According to DFT (r2SCAN), Li$_2$Ti$_3$VO$_8$ (P6$_3$mc) has a largest single-site spin moment (m$_{max}$) of 2.350 μB. According to r2SCAN+rVV10, orthorhombic perovskite CrLaO3 (ferromagnetic (001) sheets with alternating magnetization) has a largest single-site spin moment (m$_{max}$) of 2.356 μB. Experiment gives CrLaO3 (Pnma) an ordered moment of 2.8 μB (powder, for Cr, neutron diffraction). At the DFT-PBE level, NiCoO2 (R-3m) (on the lattice of PdCoO2) shows a largest single-site spin moment (m$_{max}$) of 0.699 μB. According to WC, AgCuCoSn (F$\bar{4}$3m) (at 7.5 GPa) (remark: doubtful) has a largest single-site spin moment (m$_{max}$) of 0.141 μB. At the DFT (LDA) level, La3RuAl2O9 (Cmmm) (remark: doubtful) shows a largest single-site spin moment (m$_{max}$) of 0.000 μB. At the PBE+U level, V$_6$PbO$_{15}$ (Cm) shows a largest single-site spin moment (m$_{max}$) of 1.010 μB. According to PBE+U, Ca$_2$LaFeO$_6$ (R$\bar{3}$) has a largest single-site spin moment (m$_{max}$) of 3.147 μB. According to PBE+U, CaCu$_3$Mn$_4$O$_{12}$ (Im$\bar{3}$) has a largest single-site spin moment (m$_{max}$) of 3.700 μB. At the AM05 level, cubic Rb$_2$MnF$_6$ ((111)-plane biaxial strain: +1.6%, cell clamped out of plane) shows a largest single-site spin moment (m$_{max}$) of 2.631 μB, a strain energy E$_s$ of 0.909 meV per atom and an average in-plane stress (tensile positive) of 0.542 GPa. At the DFT (r2SCAN) level, K$_4$CrPtF$_{12}$ (R$\bar{3}$m) (biaxially strained by +1.5% in the (0001) plane) shows a largest single-site spin moment (m$_{max}$) of 1.651 μB, a strain energy E$_s$ of 0.806 meV per atom and an average in-plane stress (tensile positive) of 0.535 GPa. According to PBE+U, F2FeO2Tl (P-1, triclinic) has a largest single-site spin moment (m$_{max}$) of 4.280 μB. At the DFT (r2SCAN) level, LaCrTeO$_6$ (P312) shows a largest single-site spin moment (m$_{max}$) of 2.828 μB and an energy relative to the ordered P$\bar{3}$1c structure of -0.288 meV per atom. According to PBE+U, Tl$_2$Cr$_3$VO$_8$ (R$\bar{3}$m) has a largest single-site spin moment (m$_{max}$) of 3.070 μB. According to DFT-PBE, Fe2Ti4Ge5 (Ibam) has a largest single-site spin moment (m$_{max}$) of 2.040 μB. According to DFT (r2SCAN), MnFePt$_6$ (P4/mmm) has a largest single-site spin moment (m$_{max}$) of 4.040 μB. At the DFT-PBE level, Co$_7$Zn$_3$Ga$_4$ (R3) shows a largest single-site spin moment (m$_{max}$) of 1.120 μB. According to AM05, Bi$_2$FeAlO$_6$ (R3) has a largest single-site spin moment (m$_{max}$) of 3.943 μB. At the PBE+U level, Mg$_2$CoMnO$_5$ (Ima2) shows a largest single-site spin moment (m$_{max}$) of 3.190 μB. At the DFT (r2SCAN) level, FeTa2O6 (P42/mnm) (spins ferromagnetic) shows a largest single-site spin moment (m$_{max}$) of 3.667 μB. In experiments on FeTa2O6 (P42/mnm), the ordered moment is 4.08 μB (for Fe). At the hybrid DFT (HSE06) level, Cd$_2$MnSeTe$_2$ (Imm2) (biaxially strained by -1% in the (001) plane) shows a largest single-site spin moment (m$_{max}$) of 4.469 μB. At the DFT-PBE level, Bi$_2$RuAlO$_6$ (Fm$\bar{3}$m) (at 8 GPa) (remark: doubtful) shows a largest single-site spin moment (m$_{max}$) of 0.028 μB. According to TPSS, CuMnO$_2$ (P$\bar{1}$) has a largest single-site spin moment (m$_{max}$) of 3.495 μB. In experiments on it, the ordered moment is 3.03 μB (triclinic low-temperature crednerite (C-1 setting), for Mn, 4 K, neutron powder diffraction). According to PBE+U, AgCr$_3$O$_2$F$_6$ (P2$_1$/c) has a largest single-site spin moment (m$_{max}$) of 2.940 μB. According to WC, LiNbO3-type MnTiO$_3$ has a largest single-site spin moment (m$_{max}$) of 4.052 μB. Experiment gives it an ordered moment of 3.9 μB (for Mn, 2 K, neutron diffraction).